Simulation summary

optPBE-vdW predicts that GeO2 (C2/m) has a volume of 10.2 Å3/atom. As measured, GeO2 (P42/mnm) has a volume of 9.26 Å³/atom (diffraction).

HSE06 gives a (11-20) slab of GaAl3P2As2 (P3m1) (9.8 Å thick film) an average nearest-neighbour interatomic distance of 2.372 Å, a distance between the top and bottom atomic planes of the slab of 8.443 Å and a minimum distance between any two atoms of 2.290 Å.

r2SCAN+SOC predicts that IrIn3 (Pnma) has an average DOS within approximately ±0.4 eV of the Fermi level of 0.352 states/eV per atom.

HSE06 gives a (11-20) slab of BaCa2Br6 (P-31m) (7.4 Å thick film) an ionization potential of 7.64 eV.

mBEEF gives a (010) slab of Cu2GeSe2Te (Imm2) (11.9 Å thick film) (remark: doubtful: it includes the strain energy of another functional's geometry) a surface energy γ of 0.23 J/m^2.

WC gives v_P⁰ (site 1 of 2) in In7P2Sb5 (Cm) (relative to the pure elements, supercell of 42 atoms) (remark: doubtful: it includes the strain energy of another functional's geometry) an E_form of 2.05 eV.

PBEsol gives Ge_O (2-fold site) in wolframite-type ZnMoO4 (with 6.25% germanium) (remark: doubtful: differences from other cells or methods may come from unequal k-meshes, smearings or other settings) a maximum site-projected spin moment of 0.922 μB.

r2SCAN+rVV10 predicts that a neutral Mo vacancy in Mo2CoNi (I4/mmm) (32-atom cell) has an average DOS within approximately ±0.4 eV of the Fermi level of 0.747 states/eV per atom, an electron spin polarization in an energy window around EF of 14.56 %, a net μ_spin per cell of 8.338 μB and a maximum site-projected spin moment of 1.390 μB.

EAM (force field) predicts that Co2PdNi4 (R3m) (remark: without LO-TO splitting) has a maximum zone-center phonon frequency (no LO-TO splitting) of 308 cm^-1.

r2SCAN predicts that Ag4C4N4TeS3 (Pm) has an electron band mass of 0.84 m_e.

PBEsol predicts that a (001) slab of BaTiO3 (P2_1/m) (6.3 Å thick film) has a surface energy γ of 0.38 J/m^2.

r2SCAN predicts that B_C (site 1 of 2) in NaLaC2O6 (Pmc2_1) (1 out of 8) has a length of lattice vector a of 5.141 Å, a lattice parameter b of 6.505 Å, a unit cell dimension c of 7.219 Å, a doped-site bond distance d_avg, averaged over the 3 nearest neighbours of 1.375 Å and a change in cell volume per atom of 0.871 %.

PBEsol gives Al_Y⁰ in Y2Au3Al4Sn (P-4m2) (relative to the pure elements, supercell of 40 atoms) an E_form of 3.39 eV.

LDA predicts that Ti4GeSi (P4/mcc) has an average DOS within approximately ±0.4 eV of the Fermi level of 0.712 states/eV per atom.

r2SCAN predicts that v_Sb⁰ in Cs2SnSb2 (C2/c) (supercell size: 30 atoms) has a net μ_spin per cell of 1 μB and a maximum site-projected spin moment of 0.137 μB.

PBEsol gives a (001) slab of TiAl2 (I4_1/amd) (6.0 Å thick film) an average DOS within approximately ±0.2 eV of the Fermi level of 0.434 states/eV per atom.

PBEsol predicts that V2WRh (P4/mmm) has an average DOS within approximately ±0.4 eV of the Fermi level of 1.056 states/eV per atom.

rVV10 predicts that a sheet of WMoSSe3 (Pmc21) (1 layer) (remark: doubtful) has an E_vac − E_CBM of 4.13 eV.

PBEsol predicts that SnHgS2 (P-1) has an average DOS within approximately ±0.2 eV of the Fermi level of 0.349 states/eV per atom.

r2SCAN gives KNa2LaI6 (R3) a G_VRH of 4.68 GPa, a Hill-averaged Young's modulus of 12.52 GPa, a c11 of 18.59 GPa, a c12 of 10.47 GPa, a c13 of 9.84 GPa and a c33 of 18.41 GPa.

MS0 predicts that NdPdGe2 (Cmcm) has an average DOS within approximately ±0.4 eV of the Fermi level of 0.700 states/eV per atom, an electron spin polarization in an energy window around EF of 44.73 % and a maximum site-projected spin moment of 2.680 μB.

PBEsol+DMFT predicts that WRu2Zn (Fm-3m) has a largest local d moment surviving at long times in the paramagnet of 0.027 μB and a maximum equal-time d-shell moment of 1.463 μB.

HSE06 gives Sb_Nb (next to 4 C and 2 N) in Ti3NbC2N2 (Pm) (1 out of 4) an average DOS within approximately ±0.4 eV of the Fermi level of 0.282 states/eV per atom.

BEEF-vdW gives Si_Ni⁰ in ScNi2Si (P6_3/mmc) (relative to the pure elements, supercell of 32 atoms) (remark: doubtful: it includes the strain energy of another functional's geometry) an E_form of 0.57 eV.